Calculated properties

wurtzite ZnTe (P63mc); HSE06 with spin-orbit coupling; HSE06 band-gap energy (SOC included): 1.87 eV; HSE06 spin-splitting energy ΔE at the VBM: 0.000 meV; HSE06 linear spin-splitting constant α_VBM: 0.00 eV Å; proportion of Rashba-type spin texture at the VB edge calculated with HSE06: 0.00 %; conduction-band-edge spin splitting calculated with HSE06: 0.000 meV; CBM k-linear spin-splitting strength (HSE06+SOC): 0.07 eV Å [measured: ZnTe (P63mc): band gap = 2.3 eV (nanostructure, micro-photoluminescence of single nanowires at room temperature)]
B20 RuGe (P213); HSE06 with spin-orbit coupling; HSE06 band-gap energy (SOC included): 0.51 eV; HSE06 spin-splitting energy ΔE at the VBM: 85 meV; conduction-band-edge spin splitting calculated with HSE06: 95 meV; valley splitting at the valence band maximum (HSE06): 85 meV; offset of the smallest direct gap above the band gap from the HSE06 hybrid functional with spin-orbit interaction: 0.09 eV [measured: band gap = 0.15 eV (B20 cubic, ceramic, electrical resistivity)]